DFT results

- Ni4PtZr (F-43m): HSE06 cell volume per atom 13 A^3/atom
- tellurium (P3121): PET-OMat-S (machine-learned potential) cell volume per atom 35 A^3/atom; vs experiment: volume = 33.77 Å³/atom (diffraction)
- AlAs3In4Sb2 (Cm): r2SCAN cell volume per atom 30 A^3/atom
- Ni2YZn (R-3m): PBEsol cell volume per atom 16 A^3/atom
- barium zirconate (R-3c): PBEsol cell volume per atom 15 A^3/atom; vs experiment: BaZrO3 (Pm-3m): volume = 14.73 Å³/atom (diffraction)
- As2PtSr (P2/m): PBEsol cell volume per atom 23 A^3/atom
- thallium fluoride (P4/nmm), at 1.5 GPa: rVV10 cell volume per atom 20 A^3/atom; vs experiment: TlF (P4/nmm) at ambient pressure: volume = 21.91 Å³/atom (diffraction)
- BaK2O4Pt (I-4m2): PBEsol cell volume per atom 17 A^3/atom
- CaMn3O6 (R3): PET-OMat-S (machine-learned potential) cell volume per atom 11 A^3/atom; vs experiment: CaMn3O6 (P21/c): volume = 10.85 Å³/atom (diffraction)
- BaCu2P2 (I4/mmm): MS1 cell volume per atom 19 A^3/atom
- Ti6Nb2VZn3 (Cmmm): SevenNet-l3i5 (machine-learned potential) cell volume per atom 16 A^3/atom
- AuBiNaRb (Ama2): LDA cell volume per atom 31 A^3/atom
- Ca2Cu4Te3Se (Cm), at 3 GPa: SevenNet-l3i5 (machine-learned potential) cell volume per atom 22 A^3/atom
- InPt2Sc (I-4m2): r2SCAN cell volume per atom 17 A^3/atom
- AsCaClMg (R-3m), at 6 GPa: MACE-MPA-0+D3(BJ) (machine-learned potential) cell volume per atom 21 A^3/atom
- VFe2Ni (P4/mmm), at 2.5 GPa: r2SCAN (remark: doubtful) cell volume per atom 11 A^3/atom
- CrB-type GeY, -2.4% uniaxial strain along [100]: PBEsol cell volume per atom 22 A^3/atom
- ordered Hf0.5Zr0.5Ag (P4mm): PET-OMAD-S (machine-learned potential) cell volume per atom 19 A^3/atom
- IrRhRuW (Pmmm): AM05 cell volume per atom 14 A^3/atom
- Pb5S4Se (I4/mmm): r2SCAN cell volume per atom 27 A^3/atom
- In4AlP4Sb (Imm2), -0.75% uniaxial strain along [010]: HSE06 cell volume per atom 26 A^3/atom
- AsSSb3Te5 (R3m): r²SCAN+rVV10 cell volume per atom 30 A^3/atom
- ordered BBr0.5I2.5 (Pm), at 6 GPa: HSE06+D3 cell volume per atom 28 A^3/atom
- LaRh4Y3 (Cm): MACE-MPA-0 (machine-learned potential) cell volume per atom 22 A^3/atom
- Mg2C3 (C2/m): r2SCAN cell volume per atom 11 A^3/atom
- Cd2Al2O5 (Ima2): r²SCAN+D3(BJ) cell volume per atom 11 A^3/atom
- BaF6Nb2 (P-31m): HSE06 cell volume per atom 15 A^3/atom
- Cu4NbTi (Immm): GAM cell volume per atom 14 A^3/atom
- Ga3LaSc2 (P4/mmm): PBEsol cell volume per atom 20 A^3/atom
- aluminum vanadate (Cmcm): r²SCAN+rVV10 cell volume per atom 11 A^3/atom
- ordered Mg0.6Zn0.4S (R3m): PET-OMat-S (machine-learned potential) cell volume per atom 22 A^3/atom
- Pb3S4Sn (Amm2): MACE-MPA-0 (machine-learned potential) cell volume per atom 27 A^3/atom